Computed values

[DFT (PBE)] SnO, two-dimensional structure, +2.25% in-plane uniaxial strain perpendicular to the shortest lattice vector: calculated direct band gap = 3.062 eV
[optB88-vdW] SnGe3S2Se2 (Pm), (001) biaxial strain, ε_∥ = +2.4%, ε_⊥ = 0: calculated direct band gap = 1.179 eV
[DFT-LDA] ordered Mg0.5Zn0.5O (Amm2): calculated direct band gap = 2.708 eV; vs expt.: Mg0.5Zn0.5O (alloy, P63mc): band gap 4.5 eV (film)
[DFT-LDA] Zn2GeSe3 (P3m1): calculated direct band gap = 1.141 eV
[GW (G0W0@PBE)] GeS (R3m) (remark: doubtful: the step to a band edge, which was taken from another method's bands, may not hold here): calculated direct band gap = 0.227 eV; vs expt.: GeS (Pnma): smallest direct gap 1.7 eV (single crystal, 20 K, photoreflectance)
[PBE+D3] Al2AsSbO8 (P222), lattice fixed to that of Al2AsPO8: calculated direct band gap = 3.051 eV
[HSE06 hybrid DFT] CdBiSbTe4, sheet: calculated direct band gap = 1.236 eV
[HSE06@PBE] Ge3N4 (I-43d), -2.4% uniaxial strain along [110]: calculated direct band gap = 3.374 eV
[DFT (PBE)] Ti2SrBaO6 (P4mm): calculated direct band gap = 2.377 eV; vs expt.: Ti2SrBaO6 (alloy, Pm-3m): smallest direct gap 3.96 eV (film, optical transmittance)
[DFT (PBEsol)] ordered Sn0.5Si0.5O2 (P2), ε_biax = -0.8% in the (100) plane: calculated direct band gap = 2.217 eV
[HSE06@PBE] GaAlN2 (P3m1), +1% biaxial strain in the (0001) plane: calculated direct band gap = 3.814 eV
[GW (G0W0@PBE)] KNaH2Te2 (Pm), +3.6% uniaxial strain along [010], other dimensions held: calculated direct band gap = 3.743 eV
[DFT (PBEsol)] γ-CuI, ε_biax = -0.75% in the (111) plane: calculated direct band gap = 1.207 eV; vs expt.: unstrained CuI (F-43m): band gap 2.95 eV
[HSE06@PBE] rhombohedral AlF3: calculated direct band gap = 10.19 eV; vs expt.: band gap 11.0 eV (approximate value)
[GW (G0W0@PBEsol)] tetragonal BaTiO3 (P4mm), +1% uniaxial strain along [001], other dimensions held: calculated direct band gap = 3.880 eV; vs expt.: unstrained BaTiO3 (tetragonal, P4mm): smallest direct gap 3.13 eV (single crystal, 298 K, from k^2 extrapolation, optical absorption edge)
[DFT-LDA] CdSe (P3221): calculated direct band gap = 0.690 eV; vs expt.: CdSe (wurtzite, P63mc): band gap 1.73 eV
[HSE06+D3(BJ)] ZnBe3Se4 (P-43m): calculated direct band gap = 3.622 eV
[r2SCAN meta-GGA] VBiO4 (P4/nbm), ε_biax = +1% in the (001) plane: calculated direct band gap = 1.647 eV
[HSE06@PBE] SnGeSi8C10 (Pm), +3.6% [001]/[010] shear strain: calculated direct band gap = 2.015 eV
[PW91] V2Tl4O7 (P-3m1): calculated direct band gap = 2.655 eV
[HSE06 hybrid DFT] AlScO3 (R3c): calculated direct band gap = 6.851 eV
[HSE06 hybrid DFT] SnTiBa2O6 (P4/mmm), ε_biax = -0.8% in the (100) plane: calculated direct band gap = 3.483 eV
[HSE06@PBE] Y2TaNbO8 (P2), at 8 GPa: calculated direct band gap = 5.839 eV
[GW (G0W0@PBE)] AgCl (P63mc): calculated direct band gap = 2.527 eV; vs expt.: AgCl (phase not stated): smallest direct gap 5.46 eV (4.2 K, exciton peak plus binding energy, optical absorption)
[r2SCANh] SnHfCa2O6 (Amm2): calculated direct band gap = 4.471 eV
[PBE+D3] Ga3P2As (P3m1): calculated direct band gap = 1.342 eV
[DFT (PBEsol)] PbZrO3 (Amm2), +2% uniaxial strain along [010], other dimensions held: calculated direct band gap = 2.799 eV
[HSE06 hybrid DFT] KBaZrNbO6 (F-43m), on the lattice of KBaTiNbO6: calculated direct band gap = 3.900 eV
[GW (G0W0@PBEsol)] Bi2S3 (R-3m), lattice fixed to that of Bi2Se3: calculated direct band gap = 1.170 eV; vs expt.: Bi2S3 (Pnma): smallest direct gap 1.7 eV (electrodeposited film)
[DFT (PBE)] MgZnAl4O8 (F-43m), -3% uniaxial strain along [001]: calculated direct band gap = 4.321 eV
[DFT (PBE)] BiCs3SbBr9 (P3m1), uniaxially strained by -2.4% along [1-100]: calculated direct band gap = 2.332 eV
[PBEsol0] hexagonal BiK3 (P63/mmc): calculated direct band gap = 1.170 eV